Simulation summary

[DFT (r2SCAN)] chalcostibite copper antimony disulfide (space group Pnma), uniaxial strain ε = -1.5% along [100]: largest Cu–ligand distance in the first coordination shell = 2.303 angstrom, average lateral strain = 0.293 %
[vdW-DF2] BaSrSi (space group F-43m): bulk modulus B = 24 GPa
[DFT (PBEsol)] baddeleyite-type NbNO, (010) in-plane biaxial strain of +1.5%: static relative permittivity = 31
[PET-OMat-S (machine-learned potential)] SrCoZn6 (space group P4/mmm) (remark: without LO-TO splitting): top zone-centre optical mode = 214 cm^-1
[DFT (PBEsol)] Sc4GaB3O12 (space group P-1): bulk modulus B = 78 GPa
[DFT (PBEsol)] PbSiAs₂ (space group I4̄2d) (remark: without LO-TO splitting): top zone-centre optical mode = 397 cm^-1
[DFT (LDA)] MoRuHg (space group I4mm), on the lattice of MoRuAu: theoretical energy gap = 0.0 eV
[CHGNet 0.3.0 (machine-learned potential)] aluminum tetraoxycarbide (space group Cmc2₁), under uniaxial strain of +2.25% in the [001] direction, other dimensions fixed (remark: without LO-TO splitting): top zone-centre optical mode = 785 cm^-1
[DFT (PBEsol)] Pb₂Mg₂S₃Se (space group R3̄m) (remark: without LO-TO splitting): top zone-centre optical mode = 320 cm^-1
[hybrid DFT (HSE06)] Ag₃Al (space group P6₃/mmc): theoretical energy gap = 0.0 eV
[DFT (PBEsol)] double perovskite strontium aluminum niobate (remark: doubtful: two programs disagree under PBEsol): lowest zone-centre optic mode frequency (negative when imaginary) = -47.83 cm^-1
[HISS+SOC] NbCu₂ (space group P6/mmm), at the lattice parameters of NbAu₂: theoretical energy gap = 0.0 eV
[PBEsol+DMFT] B2 ScRu: largest local d moment surviving at long times in the paramagnet = 0.100 μ_B, largest equal-time local magnetic moment of any d shell = 1.424 μ_B, mass enhancement m*/m = 1.112
[hybrid DFT (HSE06)] BaMgCu₂P₂ (space group P3̄m1), (112̄0) in-plane biaxial strain of -1%: E_strained − E_unstrained = 1.847 meV atom⁻¹, mean in-plane stress σ∥ (positive = tensile) = -1.609 GPa
[WC] V2AlC (space group R3m) (remark: doubtful: it includes the strain energy of another functional's geometry): ΔHf = -0.6 eV/atom; vs experiment: V2AlC (P63/mmc): formation enthalpy -188.3 kJ/mol (298 K, from measured equilibrium temperature)
[DFT (r2SCAN)] VPd₇ (space group Fm3̄m): lowest zone-centre optic mode frequency (negative when imaginary) = 63.32 cm^-1
[SCAN] BaYBS₄ (space group C2/m), at the lattice parameters of BaBiBS₄: theoretical direct gap Eg,dir = 2.180 eV
[hybrid DFT (HSE06)] Hf₂Ti₂O (space group P4/mmm), uniaxial strain ε = +2% along [110]: average volume per atom = 16 A^3/atom
[hybrid DFT (HSE06)] MgZrIrNi (space group F4̄3m): lowest zone-centre optic mode frequency (negative when imaginary) = 135.4 cm^-1
[HSE12+SOC] RbLi₂VO₄ (space group I4̄2m): theoretical energy gap = 5.8 eV
[DFT (PBEsol)] Ta₂NbIr (space group P4₂/mmc): average volume per atom = 17 A^3/atom
[HSEsol] ZnY3N (space group Pm-3m): theoretical energy gap = 0.0 eV
[PET-OMat-S (machine-learned potential)] TiAgCuSn (space group F4̄3m): C11 = 85.97 GPa, C12 = 108.6 GPa, C44 = 31.69 GPa
[r2SCAN+rVV10] TaNiSi (space group F4̄3m): density of states N(E) averaged over approximately EF ± 0.2 eV = 0.688 states/eV per atom, average Fermi velocity = 4.036 10⁵ m/s, direction-averaged Drude plasma frequency = 4.746 eV, mean ρ0 × λ over crystal directions = 9.463 10⁻¹⁶ Ω m²
[HISS] AlZn3 (space group R-3m) (remark: doubtful: the k-mesh, or the interpolation on it, may be too coarse; without LO-TO splitting): top zone-centre optical mode = 287 cm^-1
[DFT (PBEsol)] VCoSi (space group F4̄3m): theoretical energy gap = 0.6 eV
[r2SCAN+D3(BJ)-ATM] discandium carbide (space group P3̄m1), (0001) in-plane biaxial strain of +0.5%: average volume per atom = 18 A^3/atom
[DFT (r2SCAN)] In₅GaP₅As (space group P3m1), (112̄0) in-plane biaxial strain of -1%: length of lattice vector a = 4.124 angstrom, c-axis length = 20.16 angstrom, D_calc = 4.846 g/cm³, mean NN distance = 2.500 angstrom, shortest As–X distance (X in the first shell) = 2.575 angstrom, largest As–ligand distance in the first coordination shell = 2.611 angstrom
[DFT (PBEsol)] NaCaCO₃F (space group P6̄m2): average volume per atom = 13 A^3/atom
[DFT (r2SCAN)] ZrTiS₄ (space group Imma): average volume per atom = 22 A^3/atom
[HISS] AuAl (space group Pnma) (remark: doubtful: it relaxed to a cell whose proportions differ from the given one's by over 8%; without LO-TO splitting): top zone-centre optical mode = 358 cm^-1
[DFT (r2SCAN)] Cd₂Pb₂S₃Se (space group Pmm2): average volume per atom = 31 A^3/atom